Simulation summary

1. orthorhombic Nb$_2$C (niobium hemicarbide) [Pnnm]: HSE06 hybrid DFT calculated bandgap 0.00 eV [experiment: NbC0.5 (alloy, orthorhombic): band gap 0 eV (a metal, no gap)]
2. orthorhombic LaCdSi [Cmcm]: AM05 calculated bandgap 0.00 eV
3. Al3NP2 [P3m1]: B3PW91 calculated bandgap 1.39 eV
4. HfMnAu4 [C2/m]: DFT (PBEsol) calculated bandgap 0.00 eV
5. CsRbAs2F8 [C2]: HSE06 hybrid DFT calculated bandgap 6.19 eV
6. monoclinic ordered Zn$_{0.5}$Cd$_{0.25}$Hg$_{0.25}$S$_{0.75}$Se$_{0.25}$ [Pm], (001)-plane biaxial strain: +2.4%, cell clamped out of plane: evGW0@r2SCAN calculated bandgap 1.48 eV
7. SnSbAs2 [Cm]: HISS calculated bandgap 0.00 eV
8. rhombohedral Ge$_3$Pb$_6$C [R3m]: r2SCAN meta-GGA calculated bandgap 0.00 eV
9. LaPd2Ga3 [P6/mmm]: HSE06 hybrid DFT calculated bandgap 0.00 eV
10. cubic NaCa$_4$B$_3$N$_6$ [Im$\bar{3}$m]: LAK calculated bandgap 2.70 eV
11. β-white elemental phosphorus: HSE06+D3(BJ) calculated bandgap 3.28 eV [experiment: band gap 1.9 eV (fibrous red phosphorus)]
12. Ti3Mg2 [R-3m]: r2SCAN meta-GGA calculated bandgap 0.00 eV
13. cubic Ba$_2$IrNiO$_6$ [Fm$\bar{3}$m], +3% (001) biaxial strain: HSE06 hybrid DFT calculated bandgap 1.59 eV
14. rhombohedral tetraaluminium tricarbide [R$\bar{3}$m]: HSE06 hybrid DFT calculated bandgap 2.18 eV [experiment: band gap 2.3 eV (single crystal, optical absorption)]
15. rhombohedral HfMnCu$_3$Zn [R3m]: HSE06 hybrid DFT (remark: not the ground state) calculated bandgap 0.00 eV
16. CdZn5S4Se2 [P3m1], +2.25% shear strain between [0001] and [11-20]: HSE06 hybrid DFT calculated bandgap 2.45 eV
17. delafossite PdCoO$_2$, -0.8% (10$\bar{1}$0) biaxial strain: HSE06 hybrid DFT calculated bandgap 0.00 eV [experiment: unstrained PdCoO2 (R-3m): band gap 0 eV (a metal, no gap)]
18. gamma-Ge3N4 [Fd-3m], -2% uniaxial strain along [001]: HSE06 hybrid DFT calculated bandgap 3.29 eV
19. cubic Mn$_2$FeGa: HSE12 calculated bandgap 0.00 eV
20. tetragonal CsPbBr$_3$ (caesium lead bromide) [I4/mcm]: revTPSS calculated bandgap 1.97 eV
21. orthorhombic TiTaSi$_4$ [F222]: HSE06 hybrid DFT calculated bandgap 0.00 eV
22. rhombohedral Ti$_2$GeC [R$\bar{3}$m]: PBEsol+DMFT calculated bandgap 0.00 eV [experiment: Ti2GeC (P63/mmc): band gap 0 eV (a metal, no gap)]
23. orthorhombic WTa$_2$Ru$_5$ [Fmm2]: DFT (PBEsol) calculated bandgap 0.00 eV
24. trigonal ordered TaW$_{0.5}$Mo$_{0.5}$Se$_4$ [P3m1]: HSE06 hybrid DFT calculated bandgap 0.00 eV